CoOF in P2<sub>1</sub>/m, no. 11 was studied in r2SCAN+U+rVV10, where its calculated lowest direct bandgap equals 2.34 eV. MoBeN<sub>2</sub> in R3m, no. 160 was studied in HSE06 hybrid DFT, where its calculated lowest direct bandgap equals 1.91 eV. MnTiO<sub>5</sub>P in C2/c, no. 15 was studied in r2SCAN+U, where its calculated lowest direct bandgap equals 1.96 eV. Fe3MoO6 in R-3 was studied in HSE06 hybrid DFT, where its calculated lowest direct bandgap equals 0.79 eV. Within HSE06 hybrid DFT, Ge<sub>2</sub>SiO<sub>6</sub> in Pnnm, no. 58 is found to have a calculated lowest direct bandgap of 4.77 eV, a ρ<sub>calc</sub> of 5.68 g cm⁻³ and an energy relative to the most stable decomposition products of 81 meV atom⁻¹. Within HSE06 hybrid DFT, ZnAl2Se4 in I-4 is found to have a calculated lowest direct bandgap of 3.30 eV. In the lab, it shows a band gap of 3.52 eV (13 K, optical energy gap). TeS<sub>2</sub> in P3<sub>1</sub>, no. 144 (spin polarization neglected) was studied in r2SCAN+rVV10, where its calculated lowest direct bandgap equals 1.06 eV. HfCu<sub>2</sub>S<sub>3</sub> in Cmc2<sub>1</sub>, no. 36 (spin polarization neglected) was studied in r2SCAN+rVV10, where its calculated lowest direct bandgap equals 1.05 eV. Within HSE06 hybrid DFT, RuTe<sub>2</sub> in Pa-3, no. 205 is found to have a calculated lowest direct bandgap of 1.02 eV and a calculated electronic band gap E<sub>g</sub> with SOC included of 0.72 eV. Experiment gives it a band gap of 0.39 eV (single crystal, optical absorption). Re<sub>2</sub>CuLaO<sub>6</sub> in R32, no. 155 was studied in HSE06 hybrid DFT, where its calculated lowest direct bandgap equals 2.61 eV, its ρ<sub>calc</sub> equals 9.46 g cm⁻³ and its energy relative to the most stable decomposition products equals 192 meV atom⁻¹. Within HSE06 hybrid DFT, In<sub>2</sub>CdP<sub>2</sub>Te in Imm2, no. 44 is found to have a calculated lowest direct bandgap of 1.20 eV. Within HSE06 hybrid DFT, n = 2 Ruddlesden–Popper Ti<sub>2</sub>Sr<sub>3</sub>O<sub>7</sub> is found to have a calculated lowest direct bandgap of 3.73 eV.